- ordered Hf$_{0.4}$Zr$_{0.6}$S$_2$, sheet: LDA electron affinity 5.5 eV
- rock-salt NbC (Fm$\bar{3}$m, No. 225): PBE volume 11 Å³/atom; vs experiment: volume 11.16 Å³/atom (diffraction)
- 3C-SiC (F-43m), B substituting for C, 1 in 16: RPBE (remark: doubtful: it includes the strain energy of another functional's geometry) substitution energy 2.2 eV
- ordered Cd$_{0.5}$Zn$_{0.5}$Se (R3m, No. 160), (11$\bar{2}$0) face, 4.2 Å thick: PBE surface energy 0.2 J/m2
- Sc$_2$YN$_3$ (P$\bar{3}$m1, No. 164), substitutional titanium on the scandium site (TiSc), sublattice concentration 1/8: PBE density of states within about 0.4 eV of the Fermi level 0.089 states/eV per atom
- TiSrGeO$_5$ (P2$_1$/c, No. 14), substitutional gallium on the germanium site (GaGe), sublattice concentration 1/4: RPBE (remark: doubtful: it includes the strain energy of another functional's geometry) substitution energy 1.6 eV
- ZnHgCdTe$_3$ (P3m1, No. 156), substitutional bismuth on the mercury site (BiHg), 1 in every 4, with -2.4% equibiaxial strain parallel to (0001) in the ordered crystal's frame: PET-MAD-S 1.6 (machine-learned potential) substitution energy 0.8 eV
- beta-Mg$_2$Si, (111) face, 18.3 Å thick: RPBE ionization energy 3.2 eV
- Zn$_2$SrP$_2$ (P$\bar{3}$m1, No. 164), substitutional germanium on the phosphorus site (GeP), sublattice concentration 1/12: PBEsol lattice constant a 4.047 Å, lattice constant c 7.044 Å, mean distance from the doped site to its 4 nearest neighbours 2.487 Å, change in volume per atom 0.752 %
- Ru4Cu3Al3 (C2/m), (100) surface, 21.8 Å film: PBEsol density of states within about 0.2 eV of the Fermi level 0.779 states/eV per atom
- Mg$_3$SSe$_2$ (P3m1, No. 156), (11$\bar{2}$0) face, 4.2 Å thick: PBE mean distance to the nearest neighbour 2.443 Å, distance between the film's outermost nuclei 2.562 Å, shortest distance between two atoms 2.374 Å
- ordered Sn$_{0.5}$Ge$_{2.5}$N$_4$ (R$\bar{3}$m, No. 166): PBEsol lattice constant a 5.907 Å, lattice constant c 14.60 Å
- GeSi5 (P3m1): PET-OMAD-S (machine-learned potential) formation energy 0.0 eV/atom
- NiBaSe$_2$ (R$\bar{3}$m, No. 166), substitutional antimony on the selenium site (SbSe), sublattice concentration 1/16: PBE (remark: doubtful: it includes the strain energy of another functional's geometry) substitution energy 1.9 eV
- HfTiTe4 (P-3m1), Bi substituting for Hf, 1 in 4: PBE+D3(BJ) density of states within about 0.4 eV of the Fermi level 0.463 states/eV per atom
- ordered Cd$_{0.25}$Zn$_{0.75}$O (P3m1, No. 156), neutral missing oxygen atom (VO) (site 2 of 4), 32-site supercell: PBEsol mean outward shift of the defect site's first shell of neighbours -0.141 Å, largest shift of a host atom 0.317 Å
- LiNaSiH$_6$ (F$\bar{4}$3m, No. 216), (110) face, 5.0 Å thick: HSE06@PBE ionization energy 5.6 eV
- Co$_2$MoVSi$_2$ (Pmn2$_1$, No. 31), (100) face, 3.5 Å thick: PBEsol density of states within about 0.2 eV of the Fermi level 1.214 states/eV per atom
- ordered Mg$_{0.5}$Zn$_{0.5}$S$_{0.75}$Se$_{0.25}$ (P3m1, No. 156), neutral missing selenium atom (VSe), 32-site supercell: PBEsol mean outward shift of the defect site's first shell of neighbours -0.225 Å, largest shift of a host atom 0.627 Å
- ordered Ge$_{0.5}$Si$_{0.5}$O$_2$ (Pmmm, No. 47): LAK mean electron effective mass 0.35 m_e
- CsCl-type NiAl, (110) face, 22.5 Å thick: PBE density of states within about 0.2 eV of the Fermi level 0.455 states/eV per atom
- MoSeTe, neutral antisite tellurium on the selenium sublattice (TeSe) (site 1 of 2) in a sheet, 36-site supercell: r2SCAN (remark: doubtful) ionization energy 5.1 eV
- VW2Si6 (Immm), (001) surface, 19.0 Å film: PBE (remark: doubtful: it includes the strain energy of another functional's geometry) surface energy 2.8 J/m2
- Mo2Pt3Pd (Pmm2): PBEsol volume 15 Å³/atom